Computed values

[PBEsol+D3(BJ)] SrTl [Pm-3m, cubic]: volume = 31 Å³/atom [expt.: volume = 32.58 Å³/atom (diffraction)]
[PBEsol] AgCrF3 [I4/mcm, tetragonal], spins alternating (101) planes: volume = 13 Å³/atom
[rigid-ion Morse (force field)] CoZnO2 [Cm, monoclinic], -2% biaxial strain in the (001) plane: volume = 12 Å³/atom
[PBE] GaAlN2 [P3m1, trigonal], -1.5% uniaxial strain along [0001]: volume = 11 Å³/atom
[PBEsol] Ga3AlO6 [Cm, monoclinic], -1.5% biaxial strain in the (001) plane: volume = 10 Å³/atom
[PBE] Si2CSn [Pmm2, orthorhombic], at 10 GPa: volume = 16 Å³/atom
[LDA] AlBN2 [Pmc21, orthorhombic]: volume = 8 Å³/atom
[PBE] InGa3As4 [R3m, rhombohedral]: volume = 25 Å³/atom
[EAM (force field)] Fe3Co2Cu7 [P-4m2, tetragonal], at 16 GPa: volume = 11 Å³/atom
[SevenNet-l3i5 (machine-learned potential)] GeSiO4 [F-43m]: volume = 19 Å³/atom
[PBE] LaPd2Ge2 [I4/mmm, tetragonal], +3% uniaxial strain along [100]: volume = 20 Å³/atom
[PBE+D3(BJ)] Na2S [Fm-3m, cubic]: volume = 22 Å³/atom [expt.: volume = 23.39 Å³/atom (diffraction)]
[MACE-MPA-0 (machine-learned potential)] InGaP2 [P3m1, trigonal], -0.8% biaxial strain in the (0001) plane: volume = 24 Å³/atom
[PBEsol] TaP [I41md, tetragonal]: volume = 15 Å³/atom
[r²SCAN] Mg3Zn2Cd3S8 [Pm, monoclinic]: volume = 23 Å³/atom
[PBEsol] Pb2Cd3S4Se [Imm2, orthorhombic], +0.75% biaxial strain in the (001) plane: volume = 29 Å³/atom